DFT results

With r2SCAN0, we obtain for NaVSi2O6 (C2/c) a bulk modulus of 134 GPa. In the lab, NaVSi2O6 (C2/c) shows a bulk modulus of 114.7 GPa (single crystal, single-crystal XRD in diamond-anvil cell to 11 GPa).
Calculations on xenotime terbium(III) phosphate with PBE0 yield a bulk modulus of 148 GPa.
With vdW-DF3-opt2, we obtain for zinc-blende boron monophosphide (F4̄3m) a bulk modulus of 165 GPa. In the lab, it shows a bulk modulus of 173 GPa.
With DFT (PBEsol), we obtain for rhombohedral bismuth iron oxide a bulk modulus of 115 GPa. Measurements on BiFeO3 (R3c) find a bulk modulus of 100 GPa (powder, synchrotron XRD in a diamond anvil cell at room temperature).
With revTPSS, we obtain for monoclinic Mg₇Si₄O₁₄(OH)₂ (C2) a bulk modulus of 140 GPa. In experiments on Mg1.75SiH0.5O4 (alloy, hydrous wadsleyite, Imma), the bulk modulus is 153 GPa (single crystal, isothermal, K' fixed at 4, high-pressure X-ray diffraction).
Calculations on monoclinic niobium triselenide (P2₁/m) with r2SCAN+D3 yield a bulk modulus of 46 GPa.
Calculations on half-Heusler ZrCoSb (F4̄3m) with BLYP yield a bulk modulus of 119 GPa. Experimentally, it has a bulk modulus of 135 GPa.
With r2SCAN, Reuss's bound, as under hydrostatic pressure, we obtain for orthorhombic aluminium tungstate a bulk modulus of 52 GPa.
With BEEF-vdW, we obtain for eta-TiNi3 (P63/mmc) a bulk modulus of 184 GPa.
Calculations on spinel zinc thiochromite with r2SCANh yield a bulk modulus of 98 GPa. As measured, it has a bulk modulus of 96 GPa (300 K, synchrotron powder XRD in a diamond anvil cell with helium).
With B3LYP, we obtain for half-Heusler ErPdBi a bulk modulus of 79 GPa.
Calculations on GGG garnet with BLYP yield a bulk modulus of 141 GPa. In experiments on Gd3Ga5O12 (Ia-3d), the bulk modulus is 172 GPa (garnet, single crystal, 298 K, from single-crystal stiffnesses).